Computed values

When the (110) surface of thortveitite-type In2Ge2O7 [C2/m] (10.5 Å film) is calculated with LDA (remark: doubtful: it includes the strain energy of another functional's geometry), the surface formation energy is 1.16 J/m^2.

In the lab, In (I4/mmm) shows a mean surface energy of 0.63 J/m² (generally measured just below the melting point). When the (001) surface of In [Fm-3m] (7.2 Å film) is calculated with PBE, the surface formation energy is 0.34 J/m^2.

When Sn$_{2}$Hf$_{2}$Se$_{7}$S [Cm] is calculated with PBE+D3(BJ) (remark: doubtful), the electron band mass is 0.48 m_e.

Measurements on Sn5Ba (P6/mmm) find a band gap of 0 eV (hP6-Sn5Ba type, a metal, no gap). We ran PBEsol on Sn$_{5}$Ba [P6/mmm] and found that its computed energy gap is 0.00 eV.

We ran PET-OMAD-S (machine-learned potential) on neutral V$_{Sb}$ (site 2 of 4) in a sheet of Ge$_{2}$Sb$_{4}$Se$_{3}$Te$_{5}$ (28-site supercell, all Δμ = 0 relative to the elemental phases) and found that its defect formation enthalpy ΔH$_{f}$ is 0.61 eV.

Experimentally, Ti (P63/mmc) has a work function of 4.3 eV. We ran r2SCAN on a (1 1 0) slab of titanium (Ti) [Fm-3m] (14.3 Å slab) and found that its vacuum work function is 3.28 eV.

When Pb$_{Ba}$ (site 3 of 3) in Nb$_{2}$Ba$_{4}$O$_{9}$ [P6$_{3}$/m] (1/8 substitution) is calculated with LAK (remark: doubtful: it includes the strain energy of another functional's geometry), the energy of substitution is 3.67 eV.

Experimentally, Al5Mo (P6322) has a = 4.912, c = 8.86 Å (diffraction). Experimentally, Al5Mo (phase not stated) has a density of 3.981 g/cm³ (X-ray). When Al$_{5}$Mo [P6$_{3}$22] is calculated with PBEsol, the unit-cell edge length a is 4.884 Å, the lattice parameter c is 8.830 Å, the density is 4.203 g/cm3, the avg. NN distance r$_{NN}$ is 2.739 Å and the shortest nearest-neighbor distance is 2.735 Å.

When Mo substituting for Nb in TiNbCo4 [F-43m] (1 in 4) is calculated with PBE+D2, the density of states within about 0.4 eV of the Fermi energy is 1.541 states/eV per atom, the spin polarization P close to the Fermi level is -11.69 % and the largest atomic spin magnetic moment is 0.498 μ_B.

We ran PBE on InAl$_{3}$N$_{4}$ [Pm-3m] and found that its computed energy gap is 1.85 eV.

When the (11-20) PbCdSSe surface [R3m] (8.2 Å slab) is calculated with HSE06@PBE, the computed minimum direct band gap is 2.332 eV.

We ran SevenNet-0+D3(BJ) (machine-learned potential) on a neutral Se vacancy (site 3 of 3) in Ga4Se3S [P3m1] (under -2.4% of biaxial strain in the (0001) plane, 32-atom cell, from the pure elements) and found that its defect formation enthalpy ΔH$_{f}$ is 2.04 eV.

When the (1 0 0) B$_{2}$Te$_{5}$ surface [I4/m] (12.0 Å slab) is calculated with PBE, the computed energy gap is 0.62 eV.

We ran PET-OMat-S+D3(BJ) (machine-learned potential) on Zn$_{3}$Cd$_{2}$S$_{4}$Se [R3m] (remark: without LO-TO splitting) and found that its maximum zone-center phonon frequency (no LO-TO splitting) is 335 cm-1.

When LaPb3 (Pm-3m) is measured, a = 4.905 Å. We ran r2SCAN on L12 LaPb3 [Pm-3m] and found that its unit-cell edge length a is 4.948 Å, its density is 10.42 g/cm3, its avg. NN distance r$_{NN}$ is 3.499 Å and its average nearest-neighbor distance around Pb (CN = 12) is 3.499 Å.

When the (0001) In$_{4}$Li$_{5}$ surface [P-3m1] (8.8 Å slab) is calculated with r2SCAN (remark: doubtful: it includes the strain energy of another functional's geometry), the surface formation energy is 0.61 J/m^2.

When the (010) surface of HfZrO4 [Pmmn] (7.1 Å film) is calculated with revPBE, the VBM depth below vacuum is 5.63 eV.

When Ga3AsSb2 [P3m1] is calculated with PBE (remark: doubtful), the density of states within about 0.2 eV of the Fermi energy is 0.038 states/eV per atom.

We ran PBEsol on Co$_{3}$Rh$_{2}$Ir [P1] and found that its magnetic moment per atom is 0.94 μB/atom.

When BiCoMnSb$_{3}$ [Pm] is calculated with PBE, the magnetic moment per atom is 0.36 μB/atom.

We ran PW91 on neutral V$_{C}$ (site 2 of 3) in Si$_{2}$GeC [P1] (36 atoms per supercell) and found that its density of states within about 0.4 eV of the Fermi energy is 0.144 states/eV per atom.

When a free-standing 2D crystal of Cd$_{2}$AsPSe$_{6}$ [R3] (1L nanosheet) is calculated with LDA (remark: doubtful), the electron affinity χ is 5.14 eV.

Experimentally, the (110) surface of ZnSe (F-43m) has a surface energy of 0.6 J/m² ((110) face, fracture energy, fracture experiments). We ran r2SCAN on the (1 1 0) zinc blende ZnSe surface [F-43m] (12.2 Å slab) (remark: doubtful: it includes the strain energy of another functional's geometry) and found that its surface formation energy is 0.42 J/m^2.

We ran LDA on MoTiSeTe$_{3}$ [P3m1] and found that its density of states within about 0.4 eV of the Fermi energy is 0.462 states/eV per atom.

We ran r2SCAN+D3(BJ) on neutral v$_{Br}$ in VCsBr$_{3}$ [P6$_{3}$/mmc] (30 atoms per supercell) (remark: not the ground state) and found that its net spin magnetization integrated over the cell is 19 μ_B and its largest atomic spin magnetic moment is 2.735 μ_B.

When Si$_{3}$C$_{5}$ [P-43m] is calculated with PBEsol, the density is 3.273 g/cm3, the avg. NN distance r$_{NN}$ is 1.734 Å, the unit-cell edge length a is 4.183 Å, the average nearest-neighbor distance around C (CN = 4) is 1.783 Å and the average nearest-neighbor distance around Si (CN = 4) is 1.871 Å.

When the (11-20) surface of SnSiC2 [P3m1] (6.7 Å film) is calculated with PBEsol, the VBM depth below vacuum is 4.99 eV.

When N$_{O}$ (site 1 of 4) in Nb$_{2}$SrLi$_{2}$O$_{7}$ [Cmcm] (1/14 substitution) is calculated with PBE, the net spin magnetization integrated over the cell is 1 μ_B and the largest atomic spin magnetic moment is 0.712 μ_B.

When the (0 1 0) Sn$_{2}$ZnNa$_{6}$ surface [C2/m] (8.2 Å slab) is calculated with PBE, the avg. NN distance r$_{NN}$ is 2.953 Å, the film thickness t from the outermost nuclear positions is 6.051 Å and the shortest nearest-neighbor distance is 2.575 Å.

We ran PBE on neutral Li$_{i}$ in beta-GaInO$_{3}$ (30 atoms per supercell) and found that its largest atomic shift in the host crystal is 0.294 Å.

We ran HSE06 on Li$_{2}$Sb$_{2}$SeS$_{3}$ [P1] (remark: doubtful: it includes the strain energy of another functional's geometry) and found that its alloy formation enthalpy from the C2/c parent compounds LiSbS$_{2}$ and LiSbSe$_{2}$ is 4.618 meV atom⁻¹.

We ran PBE+D3(BJ) on a free-standing 2D crystal of Sn$_{2}$TiS$_{6}$ [C2/m] (2-layer slab) and found that its electron affinity χ is 5.88 eV.